Simulation summary

formula & space group & case & measured & functional & V/N [A^3/atom] \\
\hline
Zn$_{2}$Ti$_{6}$As & P-62m, No. 189 & - & - & r²SCAN & 16.2 \\
Pb$_{2}$TeI$_{2}$ & R-3m, No. 166 & - & - & rVV10 & 40.0 \\
Al$_{3}$In$_{3}$P$_{2}$Sb$_{4}$ & P3m1, No. 156 & at 3 GPa & - & r²SCAN & 27.7 \\
Ta$_{2}$Ba$_{2}$O$_{7}$ & Cmcm, No. 63 & at 20 GPa & - & r²SCAN & 12.7 \\
GaLuRb$_{2}$BrCl$_{5}$ & P1, No. 1 & - & - & HSE & 33.2 \\
ordered TiGe$_{0.25}$Si$_{1.75}$ & P4mm, No. 99 & - & - & rev-vdW-DF2 & 14.5 \\
η-Sn$_{4}$Au & Ccce, No. 68 & -1.6% biaxial strain in the (010) plane & unstrained Sn4Au (Aea2): volume 24.84 Å³/atom (diffraction) & HSE & 25.1 \\
SnSrN & P4/nmm, No. 129 & - & - & HSE & 21.0 \\